Within LAK, TlNi₅As (P4/mmm, tetragonal) is found to have an average volume per atom of 14 Å3/atom.

Al₇Ti₃ (C2/m, monoclinic) (-2.4% biaxial strain in the (001) plane) was studied in PET-OMAD-S (machine-learned potential), where its average volume per atom equals 15 Å3/atom.

Bi4S2TeSeCl4 (Cm) was studied in r²SCAN+D3(BJ), where its average volume per atom equals 30 Å3/atom.

ZrSe3 (P21/m) (+0.8% uniaxial strain along [001]) was studied in rev-vdW-DF2, where its average volume per atom equals 24 Å3/atom. Experiment gives unstrained ZrSe3 (P21/m) a volume of 23.74 Å³/atom (diffraction).

CoV (Pm-3m) (-0.5% uniaxial strain along [110]) was studied in LAK, where its average volume per atom equals 13 Å3/atom.

CuSr (Pm3̄m, cubic) was studied in PBEsol+D3(BJ), where its average volume per atom equals 23 Å3/atom.

SnIn₂MgAs₄ (Aem2, orthorhombic) was studied in r2SCAN meta-GGA, where its average volume per atom equals 28 Å3/atom.

RbCsH₂ (P4/mmm, tetragonal) (+1.2% biaxial strain in the (110) plane) was studied in PBEsol+D3(BJ), where its average volume per atom equals 23 Å3/atom.

Within DFT (PBEsol), AlPd₆Ta (P4/mmm, tetragonal) (-1% uniaxial strain along [001]) is found to have an average volume per atom of 15 Å3/atom.

Al₁₀N₈AsP (C222, orthorhombic) was studied in PET-MAD-S 1.6 (machine-learned potential), where its average volume per atom equals 12 Å3/atom.

VInCaF₆ (P312, trigonal) (+1% uniaxial strain along [0001]) was studied in HSE06 hybrid DFT, where its average volume per atom equals 18 Å3/atom.

Within DFT (PBEsol), Co4PtNi (P-6m2) is found to have an average volume per atom of 11 Å3/atom.

Within SOGGA, Zn₂Hg₄S₃Te₃ (P3m1, trigonal) (at 3 GPa) is found to have an average volume per atom of 26 Å3/atom.

C₁₂Cl₈N₄S₂ (C2/m, monoclinic) was studied in r²SCAN+rVV10, where its average volume per atom equals 16 Å3/atom.

Within r2SCAN meta-GGA, Al₅Ni₃ (C2/m, monoclinic) (-1.5% biaxial strain in the (001) plane) is found to have an average volume per atom of 13 Å3/atom.

AuLa₃N₃ (P4/mmm, tetragonal) was studied in r2SCAN meta-GGA, where its average volume per atom equals 18 Å3/atom.